Simulation summary

Task: estimate the r²SCAN result for TiMoN2 (#166).
Answer: volume 9.7 Å³/atom

In the lab, unstrained SrBiO2I (Cmcm) shows a volume of 22.80 Å³/atom (diffraction).
Q: What does PBEsol give for SrBiO2I (#63) ((010) biaxial strain, ε = -1%)?
A: The volume is 22.3 Å³/atom.

Task: estimate the PET-OMat-S (machine-learned potential) result for SnGe (P63/mmc) (at 4 GPa).
Answer: volume 23.4 Å³/atom

Q: What does MACE-MPA-0 (machine-learned potential) give for Co2Ni2SiGe3 (Pm) (-2% uniaxial strain along [010])?
A: The volume is 13.0 Å³/atom.

Experiment gives unstrained Cu (Fm-3m) a volume of 11.81 Å³/atom (diffraction).
Q: What does PBE give for hcp copper ((0001) biaxial strain, ε = +0.8%)?
A: The volume is 12.2 Å³/atom.

Task: estimate the MACE-MPA-0 (machine-learned potential) result for CdHfSb2 (P3m1).
Answer: volume 31.0 Å³/atom

Measurements on CoAs2 (P21/c) find a volume of 15.42 Å³/atom (diffraction).
Q: What does PBE give for monoclinic cobalt diarsenide?
A: The volume is 15.8 Å³/atom.

Task: estimate the PBE result for PbGeBr4 (#12).
Answer: volume 31.3 Å³/atom

Task: estimate the PBEsol result for NiTeSe (#156) ([0001] axis strained uniaxially by +1%).
Answer: volume 19.5 Å³/atom

Q: What does SevenNet-l3i5 (machine-learned potential) give for Cu2Cd5 (#194) ([0001] axis strained uniaxially by +1.5%)?
A: The volume is 19.0 Å³/atom.

Task: estimate the PBE result for lead zirconate titanate 50/50 (#107) (under 5 GPa).
Answer: volume 13.3 Å³/atom

As measured, unstrained SiO2 (P6222) has a volume of 13.23 Å³/atom (diffraction).
Task: estimate the MACE-MPA-0 (machine-learned potential) result for β-quartz silicon(IV) oxide ((10-10) biaxial strain, ε = -1.5%).
Answer: volume 13.8 Å³/atom

Task: estimate the SevenNet-l3i5 (machine-learned potential) result for PbZnSeTe (#156).
Answer: volume 33.2 Å³/atom

Q: What does PBEsol give for Mn6InGaC2 (#225) (magnetic moments reversed on every other (111) plane)?
A: The volume is 11.2 Å³/atom.

Q: What does PET-MAD-S 1.6 (machine-learned potential) give for Ga4PBi2Sb (#121) ([001] axis strained uniaxially by +3%)?
A: The volume is 28.3 Å³/atom.

Task: estimate the PET-OMat-S (machine-learned potential) result for Co3SeSn2Te (R3m) (-1.5% biaxial strain in the (10-10) plane).
Answer: volume 17.6 Å³/atom

Q: What does r²SCAN give for LaYLu2O6 (#6)?
A: The volume is 13.9 Å³/atom.

Q: What does MACE-MPA-0 (machine-learned potential) give for TaWTiN3 (#190)?
A: The volume is 10.5 Å³/atom.

As measured, RbF (Fm-3m) has a volume of 22.43 Å³/atom (diffraction).
Task: estimate the LDA result for rubidium fluoride (#194).
Answer: volume 24.1 Å³/atom

Q: What does vdW-DF-C09 give for Ti3Fe3Sn2 (#187)?
A: The volume is 15.5 Å³/atom.

Q: What does PBE give for Pt2Ru2GeSi3 (Pm)?
A: The volume is 14.8 Å³/atom.

Q: What does SCAN give for Ba2CaTeO6 (I4/m) (remark: doubtful)?
A: The volume is 14.8 Å³/atom.

Q: What does r2SCAN+D3(BJ)-ATM give for WMo3S8 (Cm) (+1.5% uniaxial strain along [001])?
A: The volume is 18.3 Å³/atom.

Q: What does PBEsol give for CdMgSSe (#160)?
A: The volume is 25.3 Å³/atom.

When SiC (P63mc) is measured, the volume is 10.36 Å³/atom (6-layer polytype, diffraction).
Task: estimate the PET-OMAD-S+D3(BJ) (machine-learned potential) result for 6H-carborundum (#186) (initially P63mc).
Answer: volume 10.2 Å³/atom

Task: estimate the r²SCAN result for In2AsSb (#99) (initially P4mm).
Answer: volume 26.6 Å³/atom

Task: estimate the PBE result for BaSrMo2O6 (P4/mmm) (-3.6% biaxial strain in the (001) plane).
Answer: volume 12.7 Å³/atom

Task: estimate the MACE-MPA-0 (machine-learned potential) result for HfZr3Se8 (P-4m2).
Answer: volume 24.3 Å³/atom

Q: What does SevenNet-l3i5 (machine-learned potential) give for wolframite-type scandium orthotantalate ([001] axis strained uniaxially by +3%)?
A: The volume is 12.1 Å³/atom.

Task: estimate the LDA result for InAlP2 (#160) ([11-20] axis strained uniaxially by -2.4%).
Answer: volume 22.1 Å³/atom

Task: estimate the LDA result for MgZnZr4O10 (Amm2).
Answer: volume 13.2 Å³/atom

Task: estimate the PBE+D2 result for GeSiC2 (#187) (under 6 GPa).
Answer: volume 13.0 Å³/atom